Computed values

minrecordite ZnCaC2O6 / HSE03 / computed widest gap near the Fermi level: 5.896 eV / computed gap between filled and empty levels: 5.896 eV
AlCuNBr (space group I212121), with +1.6% equibiaxial strain parallel to (001) in the ordered crystal's frame / GGA-PBEsol / computed widest gap near the Fermi level: 0.246 eV / computed gap between filled and empty levels: 0.246 eV
ordered Cd0.5Hg0.25Zn0.25Te (space group I-4), neutral Hg antisite on the Cd site (site 1 of 2), 40-atom host supercell / HSE06@PBE / computed widest gap near the Fermi level: 0.953 eV / computed gap between filled and empty levels: 0.953 eV
ordered Ge0.5Si0.5O2 (space group Cmmm), neutral O-site vacancy (next to 2 Ge and 1 Si), 24-atom host supercell / r2SCAN meta-GGA / computed widest gap near the Fermi level: 2.677 eV / computed gap between filled and empty levels: 2.677 eV
rhombohedral BiFeO3 (space group R3c) / HSE06 hybrid DFT / computed widest gap near the Fermi level: 3.361 eV / computed gap between filled and empty levels: 3.361 eV / largest spin moment on one atom: 4.119 μB [observed: ordered moment = 3.9 μB (for Fe, give or take 0.2, including the spin that spreads onto neighbouring oxygen, at 5 K, by inelastic neutron scattering, on a single crystal)]
In3GaSe2S2 (space group P3m1) / HSE06@PBE / computed widest gap near the Fermi level: 1.073 eV / computed gap between filled and empty levels: 1.073 eV
zinc-blende aluminum phosphide (space group F-43m), Si atom occupying a P lattice site, substituted fraction x = 1/16 / DFT-LDA / computed widest gap near the Fermi level: 1.145 eV / computed gap between filled and empty levels: 0.000 eV [observed: undoped AlP (F-43m): band gap = 2.5 eV]
ordered Hf0.75Zr0.25O2 (space group P-42m) / HSE06 hybrid DFT / computed widest gap near the Fermi level: 6.101 eV / computed gap between filled and empty levels: 6.101 eV
ordered In0.5Ga0.5S0.25Se0.75 (space group P3m1), neutral Ga antisite on the In site (next to 1 Ga and 3 S), 32-atom host supercell / HSE06 hybrid DFT / computed widest gap near the Fermi level: 1.444 eV / computed gap between filled and empty levels: 1.444 eV
ordered InTe0.25Se0.25S0.5 (space group P3m1), with -1.5% equibiaxial strain parallel to (0001) in the ordered crystal's frame / HSE06@PBE / computed widest gap near the Fermi level: 0.729 eV / computed gap between filled and empty levels: 0.729 eV
ordered Mg0.5Hg0.5Se (space group P3m1), Sb atom occupying a Se lattice site (next to 1 Hg and 3 Mg), dopant: Sb, 12.5% / PBE0 (remark: doubtful: the moment doesn't fit the electron count, so bands are partly filled on this k-mesh) / computed widest gap near the Fermi level: 0.321 eV / computed gap between filled and empty levels: 0.000 eV / net spin moment of the cell: 0.745 μB / largest spin moment on one atom: 0.246 μB
ordered Mg0.5Zn0.5WO4 (space group P2), Cl atom occupying an O lattice site (site 4 of 4), substituted fraction x = 1/16 / PBEsol0 (remark: doubtful) / computed widest gap near the Fermi level: 2.608 eV